Simulation summary

* Ni₂PtCo₂ in #160, under biaxial strain of +2.4% in the (0001) plane: r2SCAN net spin moment 1.1 Bohr magnetons per atom
* cubic perovskite CoSrO₃ in #221: PBEsol volume 11 Å³/atom; vs measured: volume 11.23 Å³/atom (diffraction)